r2SCAN meta-GGA gives Ni1 O3 Rb3 in Amm2, #38 a maximum on-site magnetic moment of 1.68 μ_B, a magnetization of 0.00 T and an energy advantage of parallel spin alignment over the best alternative arrangement of -7 meV per magnetic atom.
r2SCAN meta-GGA predicts that FeCoP2 in Pmc21 has a heat of formation of -0.48 eV/atom.
r2SCAN+D4 gives Al1 Cl4 Hg3 in P1̄, #2 a V/N of 27.2 Å³/atom.
DFT (PBE) gives Be1 Cs2 S4 Ti1 in Fddd, #70 a heat of formation of -1.35 eV/atom.
r2SCAN+U predicts that lithium manganese(II) phosphate in Pnma, #62 has a V/N of 10.8 Å³/atom. When LiMnPO4 (Pnma) is measured, the volume is 10.81 Å³/atom (diffraction).
r2SCAN meta-GGA predicts that AlHTe in R-3 has a V/N of 25.4 Å³/atom.
r2SCAN+U+rVV10 gives iron titanium trioxide in P1, #1 a V/N of 10.5 Å³/atom. Experimentally, FeTiO3 (R-3) has a volume of 10.53 Å³/atom (diffraction).
DFT (PBE) predicts that Co1 Fe1 P1 in Pnma, #62 has a maximum on-site magnetic moment of 1.73 μ_B, a magnetization of 0.73 T, an absolute spin polarisation at the Fermi level of 10 % and an energy advantage of parallel spin alignment over the best alternative arrangement of 101 meV per magnetic atom.
r2SCAN+U predicts that P2-type sodium cobalt oxide has a heat of formation of -1.52 eV/atom.
r2SCAN meta-GGA predicts that Pb2CrO5 in C2/m has a volumetric mass density of 6.98 g/cm³, an E_hull (compound itself excluded from the hull) of -35 meV atom⁻¹ and a cohesive energy E_c of 4.59 eV/atom. As measured, Pb2CrO5 (C2/m) has a density of 7.01 g/cm³ (phoenicochroite).
r2SCAN+U predicts that Be1 Cr1 F6 in R3̄, #148 has a heat of formation of -2.85 eV/atom.
r2SCAN meta-GGA predicts that Li2MnAgP2 in P-4m2 has a magnetization M of 0.67 Bohr magnetons per atom.
DFT (PBE) gives Cs1 Mg1 Sb1 in P4/nmm, #129 a magnetization M of 0.00 Bohr magnetons per atom.
r2SCAN meta-GGA predicts that Bi1 Ca1 Ni2 Y4 in I4/mcm, #140 has a volumetric mass density of 5.94 g/cm³, an E_hull (compound itself excluded from the hull) of 81 meV atom⁻¹, a cohesive energy E_c of 4.22 eV/atom and a density of states at the Fermi level of 0.74 per eV per atom.
r2SCAN meta-GGA gives W2FeB2 in P4/mbm a shear modulus μ of 198 GPa and a modulus of elasticity of 492 GPa.
r2SCAN+U+rVV10 predicts that Ba1 Co2 O3 in Cmc2₁, #36 has a magnetization M of 0.00 Bohr magnetons per atom.